DFT results

- tetragonal PtFeTi2 (space group P4/mmm): rSCAN electronic density of states near the Fermi level (within about 0.2 eV) 0.791 states/eV per atom, average Fermi velocity 2.910 10⁵ m/s
- cubic Ag7Ir (space group Fm-3m), at 12 GPa: LDA (VWN) electronic density of states near the Fermi level (within about 0.2 eV) 0.411 states/eV per atom
- Ba3BiAs4 (space group Immm), +0.75% uniaxial strain along [001]: hybrid DFT (HSE06) electronic density of states near the Fermi level (within about 0.2 eV) 0.208 states/eV per atom, energy relative to the unstrained structure 0.246 meV per atom, uniaxial stress (tension positive) 0.353 GPa
- tetragonal ScPTe (space group P4/nmm): DFT (r2SCAN) electronic density of states near the Fermi level (within about 0.2 eV) 0.409 states/eV per atom
- tetragonal Ru2CeAs2 (space group I4/mmm), (001) biaxial strain, ε = +1%: PBEsol+SOC electronic density of states near the Fermi level (within about 0.2 eV) 1.347 states/eV per atom, max. atomic spin moment ms 0.460 Bohr magnetons, magnitude of the largest atomic orbital magnetic moment 0.383 Bohr magnetons
- tetragonal SnZr2 (space group I4/mcm): OFR2 electronic density of states near the Fermi level (within about 0.2 eV) 0.505 states/eV per atom
- HfZrB4 (space group P6/mmm): DFT (LDA) electronic density of states near the Fermi level (within about 0.2 eV) 0.100 states/eV per atom
- fcc Nb: AM05 electronic density of states near the Fermi level (within about 0.2 eV) 1.469 states/eV per atom, average Fermi velocity 5.222 10⁵ m/s
- Ag9Li (space group P4/m): DFT (PBEsol) electronic density of states near the Fermi level (within about 0.2 eV) 0.265 states/eV per atom
- tetragonal Al4NiCoPt2 (space group P4mm): hybrid DFT (HSE06) electronic density of states near the Fermi level (within about 0.2 eV) 0.305 states/eV per atom
- hexagonal CoRuMo (space group P63/mmc), uniaxial ε_[1-100] = +2.25%, ε⊥ = 0: DFT (r2SCAN) electronic density of states near the Fermi level (within about 0.2 eV) 0.605 states/eV per atom, energy relative to the unstrained structure 9.859 meV per atom, uniaxial stress (tension positive) 10.97 GPa
- monoclinic RhCoAs2 (space group P21/m): mBEEF electronic density of states near the Fermi level (within about 0.2 eV) 0.524 states/eV per atom
- tetragonal Al6ScMg (space group P4/mmm), (001) in-plane biaxial strain of +1%, no out-of-plane cell relaxation: revTPSS electronic density of states near the Fermi level (within about 0.2 eV) 0.423 states/eV per atom, energy relative to the unstrained structure 1.910 meV per atom, average in-plane stress (σxx + σyy)/2 (tensile > 0) 1.909 GPa
- orthorhombic Al3PtTi2 (space group Cmmm), under +3% shear between [100] and [010]: DFT (r2SCAN) electronic density of states near the Fermi level (within about 0.2 eV) 0.614 states/eV per atom, energy relative to the unstrained structure 4.401 meV per atom, shear stress τ 3.070 GPa
- hexagonal NbSe (space group P-6m2), lattice fixed to that of NbS: optB86b-vdW electronic density of states near the Fermi level (within about 0.2 eV) 0.557 states/eV per atom, average Fermi velocity 5.755 10⁵ m/s
- TiCo (space group Pm-3m), +1% biaxial strain in the (110) plane: DFT (r2SCAN) electronic density of states near the Fermi level (within about 0.2 eV) 0.577 states/eV per atom, average Fermi velocity 4.292 10⁵ m/s, spin polarization ratio near the Fermi energy 67.91 %, max. atomic spin moment ms 1.430 Bohr magnetons
- CuAg5Sn2 (space group Pm), -1% uniaxial strain along [001]: DFT (LDA) electronic density of states near the Fermi level (within about 0.2 eV) 0.273 states/eV per atom
- cubic CuCoNiW (space group F-43m), lattice fixed to that of WRhCoCu: WC (remark: doubtful) electronic density of states near the Fermi level (within about 0.2 eV) 0.906 states/eV per atom, max. atomic spin moment ms 0.900 Bohr magnetons
- tetragonal PdTiSi2 (space group P4/mmm), (001) biaxial strain, ε = +1%: WC electronic density of states near the Fermi level (within about 0.2 eV) 0.478 states/eV per atom, average Fermi velocity 4.337 10⁵ m/s
- orthorhombic Ga3Sr4Si (space group Pmm2): DFT (PBEsol) electronic density of states near the Fermi level (within about 0.2 eV) 0.754 states/eV per atom
- tetragonal PbGa4Zn3Sr2 (space group P-4m2), -0.8% strain applied along the [110] axis: mBEEF electronic density of states near the Fermi level (within about 0.2 eV) 0.327 states/eV per atom
- ZrAu3 (space group Pmmn), -1.5% biaxial strain in the (010) plane: OFR2 electronic density of states near the Fermi level (within about 0.2 eV) 0.491 states/eV per atom
- D022 Mn3Ga (space group I4/mmm): AM05 (remark: not the ground state) electronic density of states near the Fermi level (within about 0.2 eV) 1.117 states/eV per atom, average Fermi velocity 1.924 10⁵ m/s, spin polarization ratio near the Fermi energy 36.61 %, max. atomic spin moment ms 1.951 Bohr magnetons; vs expt.: ordered moment = 2 μB (powder, for Mn, neutron diffraction)
- orthorhombic SnIn2MgN4 (space group Pmm2): DFT (PBEsol) electronic density of states near the Fermi level (within about 0.2 eV) 0.036 states/eV per atom